We ran LDA on LiZrPdTl (space group P-43m, no. 215) and found that its electronic DOS in a window of about ±0.4 eV centered on the Fermi energy is 0.345 states/eV per atom.
We ran optB86b-vdW on BaLuP2O8 (space group P-3m1) (-1% biaxial strain in the (0001) plane) and found that its electronic DOS in a window of about ±0.4 eV centered on the Fermi energy is 0.768 states/eV per atom.
We ran sX-LDA on Zr4S2Se5Te (space group P3m1, no. 156) (-1.5% biaxial strain in the (0001) plane) and found that its electronic DOS in a window of about ±0.4 eV centered on the Fermi energy is 0.173 states/eV per atom.
We ran r²SCAN on La3Zr3Pd8 (space group R3, no. 146) (on the lattice of La3Y3Pd8) and found that its electronic DOS in a window of about ±0.4 eV centered on the Fermi energy is 0.661 states/eV per atom.
When Sr2Bi2S7 (space group Imma) (at 8 GPa) is calculated with GGA-PBEsol (remark: doubtful), the electronic DOS in a window of about ±0.4 eV centered on the Fermi energy is 0.261 states/eV per atom.
When WTiSi2C4 (space group P3m1, no. 156) (P3m1 order with 30% unlike pairs) is calculated with r²SCAN (remark: doubtful: the average over energy may be far from the value at the Fermi level itself, and can even change the other way), the electronic DOS in a window of about ±0.4 eV centered on the Fermi energy is 0.304 states/eV per atom.
We ran LDA on Ca2RuO4 (space group Cmce, no. 64) (at 8 GPa) and found that its electronic DOS in a window of about ±0.4 eV centered on the Fermi energy is 0.484 states/eV per atom, its spin polarisation in the vicinity of the Fermi level is -5.35 % and its highest spin moment of any atom is 0.534 Bohr magnetons. Measurements on Ca2RuO4 (Pbca) find an ordered moment of 1.3 μB (for Ru, by neutron diffraction, on a powder).
When Sn7Si4C3 (space group R3m, no. 160) is calculated with r²SCAN, the electronic DOS in a window of about ±0.4 eV centered on the Fermi energy is 0.278 states/eV per atom.
When In5AlP2As4 (space group P4mm, no. 99) (-2% uniaxial strain along [110]) is calculated with WC, the electronic DOS in a window of about ±0.4 eV centered on the Fermi energy is 0.445 states/eV per atom.
We ran mBEEF on Sr3HfFeRuO9 (space group P3m1, no. 156) and found that its electronic DOS in a window of about ±0.4 eV centered on the Fermi energy is 0.193 states/eV per atom, its spin polarisation in the vicinity of the Fermi level is -96.58 % and its highest spin moment of any atom is 1.665 Bohr magnetons.
We ran HSE on MgNi2Te3 (space group P6_322, no. 182) (+1.6% biaxial strain in the (0001) plane, other dimensions held) and found that its electronic DOS in a window of about ±0.4 eV centered on the Fermi energy is 0.433 states/eV per atom, its energy relative to the unstrained structure is 5.897 meV atom⁻¹ and its average in-plane normal stress (+ tensile, − compressive) is 2.726 GPa.
We ran r²SCAN on Co3Ga2Ge (space group Cmmm) (spins alternating (001) planes) and found that its electronic DOS in a window of about ±0.4 eV centered on the Fermi energy is 0.380 states/eV per atom and its highest spin moment of any atom is 0.852 Bohr magnetons.
We ran GGA-PBEsol on V2Ti3Si4 (space group P21/c) (-0.75% biaxial strain in the (001) plane) and found that its electronic DOS in a window of about ±0.4 eV centered on the Fermi energy is 0.504 states/eV per atom, its energy relative to the unstrained structure is 1.883 meV atom⁻¹ and its average in-plane normal stress (+ tensile, − compressive) is -2.880 GPa.
We ran r²SCAN on Cu2ZnSnS4 (space group Ama2, no. 40) and found that its electronic DOS in a window of about ±0.4 eV centered on the Fermi energy is 0.279 states/eV per atom.
We ran GGA-PBEsol on CrAsSiO (space group Pmmn, no. 59) (spins up-down-up-down) (remark: doubtful) and found that its electronic DOS in a window of about ±0.4 eV centered on the Fermi energy is 0.301 states/eV per atom.
We ran LDA on Zn6GeO8 (space group Fm-3m, no. 225) (at 6 GPa) and found that its electronic DOS in a window of about ±0.4 eV centered on the Fermi energy is 0.213 states/eV per atom.